Compound; Space group; Case; Method; Cell volume per atom [Å3/atom]; experimental value
layered LiCoO₂; R3̄m; -; DFT-PBEsol; 7.9; volume 8.06 Å³/atom (diffraction)
Si₅GeP₈; Pm; (010) plane strained biaxially by +1.5%; SevenNet-0 (machine-learned potential); 21.7; -